Computed values

At the PBEsol level, Bi3InO4Se2 [Amm2] shows an energy of formation of -1.0 eV per atom.
At the PBEsol level, Mg10InPb [P-62m] shows an energy of formation of 0.0 eV per atom.
At the SevenNet-0 (machine-learned potential) level, Nb₂Se₃Te [P-3m1] (P-3m1 ordered phase, 20% dissimilar pairs) (remark: doubtful: it includes the strain energy of another functional's geometry) shows an energy of formation of -0.7 eV per atom.
According to PBE, ScIn2GaO6 [R3] has an energy of formation of -2.1 eV per atom.
According to LDA, SnTi₂ZrTe₈ [C2/m] (remark: doubtful: it includes the strain energy of another functional's geometry) has an energy of formation of -0.6 eV per atom.
According to LDA, a sheet of HfTeS2 has an energy of formation of -1.2 eV per atom.
In experiments on SnO2 (tetragonal, P42/mnm), the formation enthalpy is -580.7 kJ/mol (298 K). At the LDA level, scrutinyite-type SnO₂ (remark: doubtful: it includes the strain energy of another functional's geometry) shows an energy of formation of -2.0 eV per atom.
As measured, HfN (B1, Fm-3m) has a formation enthalpy of -88.2 kcal/mol (298 K). According to PBEsol, HfN [F-43m] has an energy of formation of -1.6 eV per atom.
As measured, TiNi3 (P63/mmc) has a formation enthalpy of -168.8 kJ/mol (298 K, direct synthesis calorimetry). At the SevenNet-l3i5 (machine-learned potential) level, L12 TiNi3 [Pm-3m] shows an energy of formation of -0.5 eV per atom.
Experiment gives WNiO4 (P2/c) a formation enthalpy of -1130 kJ/mol (298 K, Kubaschewski's thermochemical tables). At the LDA level, WNiO₄ [Cmmm] (ferromagnetically ordered) (remark: doubtful: it includes the strain energy of another functional's geometry) shows an energy of formation of -1.9 eV per atom.
At the PW91 level, Pt2TiCu9 [P4/mmm] shows an energy of formation of -0.1 eV per atom.
At the PET-OMat-S (machine-learned potential) level, CoV₂YH₆ [Amm2] shows an energy of formation of -0.1 eV per atom.